First-principles data

[r²SCANh] triclinic Sr23SnW7MoO48 (space group P-1): net magnetization = 0.0 μB/atom
[DFT-HSE06] cubic RaPo (space group Fm-3m): calculated direct gap E_g^dir = 2.21 eV, calculated electronic band gap E_g with SOC included = 1.40 eV
[DFT (LDA)] tetragonal SrNiRhGa2 (space group P4/nmm): net magnetization = 0.0 μB/atom
[DFT-r2SCAN] triclinic KNa3SiO4 (space group P-1): formation energy from the elements = -2.3 eV/atom
[DFT-r2SCAN] LiMg4CoF12 (space group P21212): V/N = 11 Å3/atom
[DFT-HSE06] trigonal HfMo3O8 (space group P3m1): calculated direct gap E_g^dir = 2.09 eV, calculated electronic band gap E_g with SOC included = 1.95 eV, mass density = 7.23 g cm⁻³
[DFT-r2SCAN] tetragonal K2Li4Au3 (space group I4/mmm), elements: metals: lowest antisite pair formation energy = -0.80 eV
[r²SCAN+rVV10] orthorhombic indium metal (space group Fddd): V/N = 26 Å3/atom; vs lab value: In (I4/mmm): volume 25.49 Å³/atom (diffraction)